Computed values

* AlBN2 in R3m: HSE06@PBE theoretical band gap 4.5 eV
* Cs2AgBiCl6 double perovskite in Fm-3m, at 4 GPa: DFT (LDA) hole mass (harmonic mean over directions) 0.324 m_e
* zinc-blende CuBr: DFT-PBE volume 24 Å³/atom [expt.: volume = 23.03 Å³/atom (diffraction)]
* face-centered cubic Pd, under biaxial strain of +2.25% in the (001) plane: MEAM (force field) volume 15 Å³/atom [expt.: unstrained Pd (Fm-3m): volume = 14.71 Å³/atom (diffraction)]
* AlGaSb2 in P-4m2: DFT (LDA) volume 28 Å³/atom
* Cu₂CoTi in P4mm: DFT-PBEsol lattice constant a 3.038 Å, lattice constant c 5.243 Å, density 8.026 g/cm³, mean distance to the nearest neighbour 2.449 Å
* ScAl2N3 in I-4m2: SevenNet-0 (machine-learned potential) (remark: without LO-TO splitting) highest zone-center phonon 720 cm-1
* cubic V₃Si: PW91 volume 13 Å³/atom [expt.: volume = 13.03 Å³/atom (diffraction)]
* Li4IBr3 in Pm-3m: DFT-PBEsol (remark: doubtful) hole mass (harmonic mean over directions) 0.946 m_e
* half-Heusler HfNiSn in F-43m, +1.2% biaxial strain in the (001) plane: DFT-HSE06 theoretical band gap 0.4 eV [expt.: HfNiSn (F-43m): band gap = 0.49 eV (roughly, above 200 K, from the activation of conduction, on a single crystal)]
* cristobalite-type BAsO4 in I-4, at 9 GPa: DFT-r2SCAN lattice constant a 4.194 Å, lattice constant c 6.862 Å, density 4.120 g/cm³, mean distance to the nearest neighbour 1.497 Å, shortest distance from B to its first shell of neighbours 1.459 Å, longest distance from B to its first shell of neighbours 1.459 Å [expt.: BAsO4 (I-4) at ambient pressure: density = 3.642 g/cm³; BAsO4 (tetragonal, I-4) at ambient pressure: a = 4.459, c = 6.796 Å]
* TlBiS2 in R-3m: GW (G0W0 from PBE) theoretical smallest direct gap 0.536 eV [expt.: band gap = 0.4 eV]